First-principles data

r2SCAN predicts that Sr3SnOS4 (space group Pca21) (no spin) has a calculated direct gap E_g^dir of 2.74 eV. r2SCAN gives Na3LiFe4O12 (space group R3) a calculated energy gap of 1.22 eV. r2SCAN predicts that tetragonal SrTi2Si2 (space group I4/mmm) has a volume per atom of 21.0 Å3/atom. r2SCAN+rVV10 gives monoclinic V2MoO8 (space group P21/m) a volume per atom of 12.4 Å3/atom. In the lab, V2MoO8 (Cmm2) shows a volume of 13.18 Å³/atom (diffraction). r2SCAN predicts that tetragonal AgCuAl2S4 (space group I-4) has a density of 3.72 g/cm³ and a cohesive energy per atom of 4.15 eV per atom. r2SCAN+rVV10 predicts that Fe2As (space group P4/nmm) has a density of 7.49 g/cm³, a cohesive energy per atom of 4.35 eV per atom and a N(E_F) of 0.443 per eV per atom. r2SCAN+rVV10 gives trigonal BiSc2AlTe5 (space group P3m1) a density of 5.68 g/cm³, an E_hull (compound itself excluded from the hull) of 76 meV per atom, a cohesive energy per atom of 3.93 eV per atom and a N(E_F) of 0.24 per eV per atom. r2SCAN predicts that orthorhombic Zn2O (space group Cmc21) has a density of 6.18 g/cm³, an E_hull (compound itself excluded from the hull) of 28 meV per atom, a cohesive energy per atom of 2.99 eV per atom and a N(E_F) of 0.08 per eV per atom. r2SCAN+rVV10 predicts that rhombohedral La4AsO2 (space group R-3m) has a net spin moment of 0.00 μ_B/atom. r2SCAN predicts that hexagonal LiSrP (space group P-6m2) has a formation energy per atom of -1.07 eV per atom. PBEsol against the same structure relaxed again gives NaNbO3 (space group Fd-3m) (compare: structure) a PBEsol total energy minus that of the lower structure in the attempt's report of 107 meV per atom. r2SCAN predicts that tetragonal Fe8Ge (space group I4/mmm) has a density of 7.92 g/cm³, an E_hull (compound itself excluded from the hull) of 87 meV per atom, a cohesive energy per atom of 4.54 eV per atom and a N(E_F) of 0.69 per eV per atom. r2SCAN gives orthorhombic Zn2Ga3MoO8 (space group P2221) a largest local moment of 1.16 μB, a saturation magnetization of 0.00 T and an energy change from FM to the most stable non-FM ordering of -216 meV per magnetic atom. r2SCAN gives orthorhombic TlGeSe3 (space group Pbca) a volume per atom of 30.9 Å3/atom. GW (G0W0@r2SCAN) predicts that tetragonal Na3MoO5 (space group I4/mmm) has a calculated energy gap of 5.34 eV. r2SCAN gives monoclinic CoSnGe (space group P21) a volume per atom of 20.8 Å3/atom. r2SCAN+rVV10 gives BiGaZrO5 (space group P-1) a density of 7.28 g/cm³, an E_hull (compound itself excluded from the hull) of 16 meV per atom and a cohesive energy per atom of 5.73 eV per atom. r2SCAN+rVV10 gives a trigonal HfTiMnNiSi2(10-12) slab (space group P31m) a surface energy γ of 2.63 J/m². r2SCAN+rVV10 gives triclinic YBiIrO5 (space group P-1) a volume per atom of 13.2 Å3/atom. r2SCAN predicts that rhombohedral Sc6MnNi (space group R3m) has a formation energy per atom of -0.07 eV per atom. r2SCAN predicts that monoclinic Sr3YFeN4 (space group P21/m) has a density of 4.80 g/cm³, an E_hull (compound itself excluded from the hull) of 122 meV per atom and a cohesive energy per atom of 4.64 eV per atom. r2SCAN+rVV10 predicts that a perovskite BaZrS3(001) slab has a surface energy γ of 0.76 J/m². r2SCAN gives a cubic BaSO4(100) slab (space group F-43m) a surface energy γ of 0.19 J/m². r2SCAN predicts that orthorhombic La3Rh2Pt (space group Pnma) has a calculated energy gap of 0.00 eV. r2SCAN gives Fe4Pd (space group I4/mmm) a formation energy per atom of -0.04 eV per atom. r2SCAN predicts that the (211) surface of Nb6NiCu (space group Pm-3) has an E_vac − E_F of 3.90 eV. r2SCAN+DMFT at 600 K with a fixed double counting, paramagnetic gives orthorhombic Mn2B a calculated paramagnetic-phase band gap from dynamical mean-field theory of 0.0 eV, an instantaneous on-site magnetic moment m_inst (DMFT) of 2 μB and a long-lived local magnetic moment (DMFT) of 0.43 μB. In the lab, Mn2B (phase not stated) shows a band gap of 0 eV (a metal, no gap). r2SCAN+rVV10 gives K3Mg3Al5Ir4O24 (space group P312) a B_0 of 56 GPa. r2SCAN predicts that a rhombohedral MnCu3Al4(0001) slab (space group R-3m) has a surface energy γ of 1.38 J/m². r2SCAN+rVV10 predicts that triclinic BiPtO4 (space group P1) has an E_hull (compound itself excluded from the hull) of 64 meV per atom and a cohesive energy per atom of 4.28 eV per atom. HSE06 gives Cs5Li3Al6TiF30 (space group Cm) a calculated energy gap of 6.60 eV. r2SCAN+rVV10 gives monoclinic In3Te4Br (space group C2) a net spin moment of 0.00 μ_B/atom.